Calculated properties

- 1T-titanium(IV) selenide: r2SCAN+D4 volume 22.3 Å3/atom; vs expt.: volume = 21.80 Å³/atom (diffraction)
- Al2PbTe4 [I-42m, tetragonal]: HSE06+D3 volume 35.0 Å3/atom